When CeTi2O6 (cerium titanium oxide) in #15 is calculated with r²SCAN, the formation energy relative to the convex hull is 40 meV per atom, the cohesive energy of the solid is 6.79 eV atom⁻¹ and the density is 5.20 g/cm3.
We ran r2SCAN and r2SCAN+rVV10 on CsAuO in I4/mmm and found that its optical permittivity ε_opt is 3.88, its ionic contribution to the dielectric constant is 3.05, its refractive index (RI) is 1.97, its refractive index anisotropy (Δn) is 0.225, its normal-incidence reflectivity from ε_∞ is 0.107 and its electronic polarisability is 9.13 Å³ per formula unit.
When Hg3CdS4 (mercury cadmium sulfide) in #31 is calculated with r2SCAN+rVV10, the spontaneous polarization P_s is 52.3 μC cm⁻², the upper bound on the polarization switching barrier is 82.4 meV per atom, the upper limit on the depth of the polar energy well is 82.4 meV per atom, the upper bound on the ideal switching field is 16.6 MV/cm and the E_nonpolar − E_polar is 82.4 meV per atom.
We ran r²SCAN on TlRaIO6 in #149 (calculated at 300 K) and found that its 50% quantile of the κ_L-weighted phonon frequency distribution for a 100 nm grain size is 40 1/cm and its 90% quantile of the κ_L-weighted phonon frequency distribution for a 100 nm grain size is 186 1/cm.
When the La-Rh-In compound LaRhIn5 in #123 is calculated with r²SCAN, the plasma frequency is 4.7 eV, the root-mean-square Fermi velocity is 0.81 ×10⁶ m/s, the electron–phonon coupling-weighted log-average phonon energy ħω_log is 11 meV, the coupling-weighted RMS phonon energy is 13 meV, the λ⟨ω²⟩ is 45 meV² and the phonon energy at which the cumulative electron-phonon coupling λ(ω) reaches half its total is 12 meV.
We ran r²SCAN on Sr2TmTaO6 (strontium thulium tantalum oxide) in #14 and found that its mean onsite force constant of the strontium atoms is 107 N/m, its mean onsite force constant of the thulium atoms is 278 N/m, its mean onsite force constant of the tantalum atoms is 482 N/m and its mean onsite force constant of the oxygen atoms is 183 N/m.
When NaBa4Sb3O12 in #229 is calculated with r²SCAN, the distance between the nearest antimony and oxygen atoms is 1.89 angstrom, the distance between the nearest sodium and oxygen atoms is 2.26 angstrom and the distance between the nearest barium and oxygen atoms is 2.93 angstrom.
When Rb4PbO4 (rubidium lead oxide) in #2 is calculated with r²SCAN, the electron Fröhlich coupling constant is 3.22, the polaron binding energy for electrons is 112 meV, the conduction-band polaron mass is 1.0 m0 and the effective LO phonon energy ħω_LO is 33 meV.
When CdGeN2 in Pna21 is calculated with r²SCAN, the frequency of the strongest IR mode is 564 1/cm, the intensity of the strongest IR band is 746 km/mol, the total infrared intensity is 3841 km/mol and the highest LO frequency of the IR-active modes is 827 1/cm.
We ran HSE06 with spin–orbit coupling on n-type conduction in Li-La-Bi compound Li3LaBi2 in #164 and found that its Seebeck coefficient α for a doping density of 1e+18/cm³ at 600 K is -17 μV/K, its Seebeck coefficient α for a doping density of 1e+19/cm³ at 600 K is -22 μV/K, its Seebeck coefficient α for a doping density of 1e+20/cm³ at 600 K is -55 μV/K and its Seebeck coefficient α for a doping density of 1e+21/cm³ at 600 K is -73 μV/K.
We ran r2SCAN+rVV10 on cubic CsK2Sb (calculated at 300 K) and found that its lattice thermal conductivity is 0.54 W/m-K, its lattice thermal conductivity κ_l in the absence of isotopic disorder is 0.54 W/m-K, its polycrystalline lattice thermal conductivity (100 nm grain size) is 0.45 W/m-K, its lattice thermal diffusivity is 0.51 mm²/s, its volumetric heat capacity at constant volume is 1.05 MJ/(m³ K) and its heat-capacity-weighted anharmonic phonon linewidth as a percentage of frequency is 7.2.
As measured, PbGaO(BO3) (Pnma) has a volume of 12.14 Å³/atom (299 K, diffraction). We ran r²SCAN on PbGaO(BO3) in #62 and found that its atomic volume is 12 Å^3/atom.
We ran r2SCAN with spin–orbit coupling on kesterite-type Cu2ZnSnS4 (remark: The undoped crystal's own electrons and holes change the coefficient by 10 μV/K or more up to 10¹⁸ per cm³ at 600 K and up to 10¹⁹ at 900 K, and the second set's often at heavier doping and lower temperature too. Those values, of which some even have their sign reversed, hang on the gap, and on giving electrons and holes the same relaxation time. r2SCAN usually makes a gap too narrow. HSE06 gives these bands a gap of 1.32 eV) and found that its Seebeck coefficient S (undoped, DOS scattering, 300 K) is -779 μV/K, its Seebeck coefficient S (undoped, DOS scattering, 600 K) is -373 μV/K and its Seebeck coefficient S (undoped, DOS scattering, 900 K) is -237 μV/K.
When mobile holes (h⁺) in diopside (CaMgSi2O6) is calculated with r2SCAN with spin–orbit coupling, the Seebeck coefficient α for a doping density of 1e+18/cm³ at 900 K is 831 μV/K, the Seebeck coefficient α for a doping density of 1e+19/cm³ at 900 K is 633 μV/K, the Seebeck coefficient α for a doping density of 1e+20/cm³ at 900 K is 435 μV/K and the Seebeck coefficient α for a doping density of 1e+21/cm³ at 900 K is 239 μV/K.
When the Tb-Mg-Ir compound Tb4MgIr in #216 is calculated with r²SCAN, the Δ_SC (no 4f moments) is 0.10 meV, the London magnetic penetration depth with 4f moments neglected is 140 nm, the ξ (no 4f moments) is 270 nm, the electronic specific heat coefficient γ including electron-phonon enhancement is 17 mJ/(K² mol of formula units), the electronic density of states N(E_F) for both spin directions is 0.79 per eV per atom and the plasma frequency is 1.7 eV.
We ran r2SCAN with spin–orbit coupling on n-type conduction in YSeS in #71 (remark: The undoped crystal's own electrons and holes change the coefficient by 10 μV/K or more up to 10¹⁸ per cm³ at 600 K and up to 10¹⁹ at 900 K, and the second set's often at heavier doping and lower temperature too. Those values hang on the gap, and on giving electrons and holes the same relaxation time. r2SCAN usually makes a gap too narrow. HSE06 gives these bands a gap of 1.24 eV) and found that its peak τ-scaled power factor σS²/τ at 300 K is 47 ×10¹⁰ W/(m K² s), its peak τ-scaled power factor σS²/τ at 600 K is 96 ×10¹⁰ W/(m K² s) and its peak τ-scaled power factor σS²/τ at 900 K is 130 ×10¹⁰ W/(m K² s).